Calculated properties

Q: What does PBEsol give for NaScMn2O6 (#121) (remark: not the ground state; doubtful: the gap is so narrow that the bands may be crossed or inverted)?
A: The theoretical band-gap energy is 0.02 eV.

In experiments on unstrained InP (cubic (-43m), F-43m), the band gap is 1.35 eV.
Q: What does HSE03 give for zinc-blende InP (F-43m) (+1.2% shear strain between [110] and [001])?
A: The theoretical band-gap energy is 1.28 eV.

In experiments on unstrained SrSnO3 (Pnma), the band gap is 3.9 eV (powder, 295 K, UV-Vis-NIR reflectance).
Task: estimate the r2SCAN result for strontium stannate (#221) (on the lattice of SrRuO3).
Answer: theoretical band-gap energy 3.91 eV

Q: What does BLYP+D3(BJ) give for Ba2Si (Fm-3m)?
A: The theoretical band-gap energy is 0.35 eV.

Q: What does AM05 give for Fe2Co3PtNi2 (#47) (-3% biaxial strain in the (001) plane)?
A: The theoretical band-gap energy is 0.00 eV.

Task: estimate the HSE06@PBE result for Ge2SiN4 (#9) (+3.38% shear strain between [010] and [001]).
Answer: theoretical band-gap energy 4.09 eV

In the lab, NbN (δ, cubic, Fm-3m) at ambient pressure shows a band gap of 0 eV (a metal, no gap).
Task: estimate the PBE result for anti-NiAs-type niobium mononitride (at 15 GPa).
Answer: theoretical band-gap energy 0.00 eV

Q: What does PBEsol give for BaPbSn2O6 (Amm2) (+0.5% biaxial strain in the (001) plane)?
A: The theoretical band-gap energy is 0.99 eV.